DFT results

## Hf1 Nb2 P1 [Cmcm], biaxial ε∥ = +3%, (001) plane
r2SCAN meta-GGA results
cell parameter a: 3.610 Å
lattice constant b: 10.19 Å
lattice constant c: 7.838 Å
calculated density: 9.108 g/cc
average nearest-neighbor distance ⟨dNN⟩: 2.624 Å
shortest Nb nearest-neighbour distance: 2.561 Å

## Bi1 O10 P2 Ta1 [Cm], under 8 GPa
r2SCAN meta-GGA results
cell parameter a: 8.282 Å
lattice constant b: 6.724 Å
lattice constant c: 6.555 Å
calculated density: 6.641 g/cc
average nearest-neighbor distance ⟨dNN⟩: 1.679 Å
mean distance d_avg of the 6 nearest atoms from the P site: 1.799 Å

## Ti7 W5 [Cmmm], biaxial ε∥ = +3%, (001) plane
r2SCAN meta-GGA results
cell parameter a: 6.630 Å
lattice constant b: 19.71 Å
lattice constant c: 3.108 Å
calculated density: 10.26 g/cc
average nearest-neighbor distance ⟨dNN⟩: 2.740 Å
shortest Ti nearest-neighbour distance: 2.697 Å

## Al1 Hf5 Zn4 [P4/mmm]
r2SCAN meta-GGA results
cell parameter a: 3.241 Å
lattice constant c: 16.97 Å
calculated density: 11.00 g/cc
average nearest-neighbor distance ⟨dNN⟩: 2.840 Å

## A15 V3Ge [Pm-3n]
r2SCAN meta-GGA results
cell parameter a: 4.736 Å
calculated density: 7.046 g/cc
average nearest-neighbor distance ⟨dNN⟩: 2.438 Å
shortest V nearest-neighbour distance: 2.368 Å
largest V–ligand distance in the first coordination shell: 2.900 Å
experiment: a = 4.77 Å (powder)

## Ba1 Pd1 Zn3 [Pm-3m], under 4 GPa
r2SCAN meta-GGA results
cell parameter a: 4.797 Å
calculated density: 6.617 g/cc
average nearest-neighbor distance ⟨dNN⟩: 2.597 Å
shortest Zn nearest-neighbour distance: 2.399 Å
largest Zn–ligand distance in the first coordination shell: 2.399 Å
relative change in volume ΔV/V0: -5.652 %

## SrCa4Ag5 [P4/mmm]
DFT (PBEsol) results
cell parameter a: 3.706 Å
lattice constant c: 18.20 Å
calculated density: 5.232 g/cc
average nearest-neighbor distance ⟨dNN⟩: 3.164 Å

## H1 Rh1 S2 [Pmn2_1], biaxial ε∥ = -0.8%, (010) plane
HSE06+D3 results
cell parameter a: 3.495 Å
lattice constant b: 7.878 Å
lattice constant c: 4.554 Å
calculated density: 4.450 g/cc
average nearest-neighbor distance ⟨dNN⟩: 1.834 Å
shortest Rh nearest-neighbour distance: 2.326 Å

## B2 Ge1 Mn2 [Cmmm]
DFT (PBEsol) results
cell parameter a: 2.961 Å
lattice constant b: 10.86 Å
lattice constant c: 2.814 Å
calculated density: 7.492 g/cc
average nearest-neighbor distance ⟨dNN⟩: 1.996 Å

## CsCl-type IrAl, under 4 GPa
r2SCAN meta-GGA results
cell parameter a: 2.979 Å
calculated density: 13.77 g/cc
average nearest-neighbor distance ⟨dNN⟩: 2.580 Å
shortest Ir nearest-neighbour distance: 2.580 Å
largest Ir–ligand distance in the first coordination shell: 2.580 Å
relative change in volume ΔV/V0: -1.515 %
experiment: IrAl (Pm-3m) at ambient pressure: a = 2.987 Å; IrAl (Pm-3m) at ambient pressure: density = 13.709 g/cm³ (X-ray)

## L12 FePt3 [Pm-3m], +0.8% uniaxial strain along [111]
r2SCAN meta-GGA results
remark: not the ground state
cell parameter a: 3.895 Å
calculated density: 18.02 g/cc
average nearest-neighbor distance ⟨dNN⟩: 2.745 Å
shortest Pt nearest-neighbour distance: 2.745 Å
largest Pt–ligand distance in the first coordination shell: 2.763 Å
mean strain normal to the load axis: -0.235 %
experiment: unstrained FePt3 (Pm-3m): a = 3.866 Å (X-ray powder diffraction); unstrained FePt3 (isoferroplatinum, Pm-3m): density = 18.41 g/cm³ (calculated from X-ray cell)

## TlSe-type TlInTe2
r2SCAN meta-GGA results
cell parameter a: 8.658 Å
lattice constant c: 7.281 Å
calculated density: 6.990 g/cc
average nearest-neighbor distance ⟨dNN⟩: 3.035 Å
experiment: a = 8.494 Å

## Co1 Mn1 Ni14 [Amm2], uniaxial strain ε = -3.6% along [010]
r2SCAN meta-GGA results
cell parameter a: 8.142 Å
lattice constant b: 4.767 Å
lattice constant c: 8.685 Å
calculated density: 9.218 g/cc
average nearest-neighbor distance ⟨dNN⟩: 2.382 Å
shortest Co nearest-neighbour distance: 2.383 Å

## SrCu [R-3m]
r2SCAN meta-GGA results
cell parameter a: 4.292 Å
lattice constant c: 23.46 Å
calculated density: 4.024 g/cc
average nearest-neighbor distance ⟨dNN⟩: 2.834 Å
shortest Sr nearest-neighbour distance: 3.190 Å
largest Sr–ligand distance in the first coordination shell: 3.196 Å

## Ca1 Co1 Ni3 O8 [R-3m]
DFT (PBEsol) results
cell parameter a: 5.600 Å
lattice constant c: 16.23 Å
calculated density: 4.554 g/cc
average nearest-neighbor distance ⟨dNN⟩: 1.913 Å

## Ge4 Ni4 Pt3 [P3m1]
r2SCAN meta-GGA results
cell parameter a: 3.956 Å
lattice constant c: 11.50 Å
calculated density: 11.83 g/cc
average nearest-neighbor distance ⟨dNN⟩: 2.405 Å
shortest Pt nearest-neighbour distance: 2.419 Å
largest Pt–ligand distance in the first coordination shell: 2.907 Å

## Zr6CrSb2 [P-62m]
r2SCAN meta-GGA results
cell parameter a: 7.787 Å
lattice constant c: 3.691 Å
calculated density: 7.220 g/cc
average nearest-neighbor distance ⟨dNN⟩: 2.838 Å

## half-Heusler ZrIrAs
r2SCAN meta-GGA results
cell parameter a: 6.124 Å
calculated density: 10.37 g/cc
average nearest-neighbor distance ⟨dNN⟩: 2.652 Å

## Mo1 S2 [P-6m2], biaxial ε∥ = +1.5%, (0001) plane
HSE06+D3 results
cell parameter a: 3.181 Å
lattice constant c: 19.12 Å
calculated density: 4.760 g/cc
average nearest-neighbor distance ⟨dNN⟩: 2.392 Å
shortest Mo nearest-neighbour distance: 2.392 Å
largest Mo–ligand distance in the first coordination shell: 2.392 Å
experiment: unstrained Mo1 S2 (molybdenite, P63/mmc): density = 5.06 g/cm³

## Ga2 Ge1 O5 [Pnnm], under 10 GPa
r2SCAN meta-GGA results
cell parameter a: 7.876 Å
lattice constant b: 8.130 Å
lattice constant c: 5.790 Å
calculated density: 5.232 g/cc
average nearest-neighbor distance ⟨dNN⟩: 1.788 Å
shortest Ga nearest-neighbour distance: 1.859 Å
experiment: Ga2 Ge1 O5 (Pnnm) at ambient pressure: density = 4.98 g/cm³

## Ce1 O1 P1 Pt1 [P4/nmm], under 16 GPa
r2SCAN meta-GGA results
cell parameter a: 3.819 Å
lattice constant c: 7.993 Å
calculated density: 10.89 g/cc
average nearest-neighbor distance ⟨dNN⟩: 2.357 Å
shortest P nearest-neighbour distance: 2.429 Å
largest P–ligand distance in the first coordination shell: 2.429 Å

## Ru1 Ti3 [Fm-3m]
r2SCAN meta-GGA results
cell parameter a: 6.318 Å
calculated density: 6.443 g/cc
average nearest-neighbor distance ⟨dNN⟩: 2.736 Å
shortest Ti nearest-neighbour distance: 2.736 Å
largest Ti–ligand distance in the first coordination shell: 2.736 Å

## Au1 Ni2 Sn4 [R-3m]
r2SCAN meta-GGA results
cell parameter a: 4.240 Å
lattice constant c: 26.62 Å
calculated density: 9.485 g/cc
average nearest-neighbor distance ⟨dNN⟩: 2.640 Å
shortest Ni nearest-neighbour distance: 2.604 Å
largest Ni–ligand distance in the first coordination shell: 2.707 Å
experiment: a = 4.226 Å (diffraction)

## Be1 Se2 Zn1 [Cm]
HSE06 hybrid DFT results
cell parameter a: 12.66 Å
lattice constant b: 3.815 Å
lattice constant c: 6.679 Å
calculated density: 4.850 g/cc
average nearest-neighbor distance ⟨dNN⟩: 2.289 Å
lattice angle β of the conventional cell: 99.54 deg

## O3 S1 [P-42_1c], under 4 GPa
r2SCAN+D3(BJ) results
cell parameter a: 8.880 Å
lattice constant c: 4.610 Å
calculated density: 2.926 g/cc
average nearest-neighbor distance ⟨dNN⟩: 1.451 Å
shortest O nearest-neighbour distance: 1.394 Å
largest O–ligand distance in the first coordination shell: 1.629 Å
experiment: O3 S1 (gamma, Pna21) at ambient pressure: density = 2.29 g/cm³ (263 K)

## Ir1 O1 Sr6 [P-31m], uniaxial strain ε = +0.8% along [0001]
r2SCAN meta-GGA results
cell parameter a: 7.220 Å
lattice constant c: 7.174 Å
calculated density: 3.764 g/cc
average nearest-neighbor distance ⟨dNN⟩: 2.710 Å
shortest Ir nearest-neighbour distance: 2.873 Å
largest Ir–ligand distance in the first coordination shell: 2.873 Å

## pyrite IrO2, under 5 GPa
r2SCAN meta-GGA results
cell parameter a: 4.878 Å
calculated density: 12.83 g/cc
average nearest-neighbor distance ⟨dNN⟩: 1.996 Å
shortest Ir nearest-neighbour distance: 1.996 Å
largest Ir–ligand distance in the first coordination shell: 1.996 Å
relative change in volume ΔV/V0: -1.469 %
experiment: IrO2 (P42/mnm) at ambient pressure: density = 11.7 g/cm³

## Al4 V5 [I4/mmm], biaxial ε∥ = -0.5%, (110) plane
r2SCAN meta-GGA results
cell parameter a: 8.667 Å
lattice constant c: 3.359 Å
calculated density: 4.774 g/cc
average nearest-neighbor distance ⟨dNN⟩: 2.585 Å
shortest V nearest-neighbour distance: 2.555 Å
largest V–ligand distance in the first coordination shell: 2.970 Å

## NaN3 [R-3m]
DFT (PBEsol) results
cell parameter a: 3.637 Å
lattice constant c: 15.26 Å
calculated density: 1.853 g/cc
average nearest-neighbor distance ⟨dNN⟩: 1.513 Å
experiment: a = 3.646, c = 15.223 Å (β, single crystal, X-ray diffraction), density = 1.8 g/cm³

## ordered Cs0.5Rb0.5CuF3 [I422]
r2SCAN meta-GGA results
remark: doubtful
cell parameter a: 6.246 Å
lattice constant c: 7.848 Å
average nearest-neighbor distance ⟨dNN⟩: 2.099 Å
shortest Cu nearest-neighbour distance: 1.852 Å
largest Cu–ligand distance in the first coordination shell: 1.962 Å

## In4 Y1 [P2_1/m]
DFT (PBEsol) results
cell parameter a: 4.436 Å
lattice constant b: 4.531 Å
lattice constant c: 12.23 Å
calculated density: 7.523 g/cc
average nearest-neighbor distance ⟨dNN⟩: 3.169 Å
lattice angle β of the conventional cell: 100.2 deg

## Hf2 S4 Se2 Ti1 [Cm], biaxial ε∥ = +0.5%, (001) plane
HSE06+D3 results
cell parameter a: 18.70 Å
lattice constant b: 3.606 Å
lattice constant c: 6.082 Å
calculated density: 5.596 g/cc
average nearest-neighbor distance ⟨dNN⟩: 2.498 Å
shortest Ti nearest-neighbour distance: 2.434 Å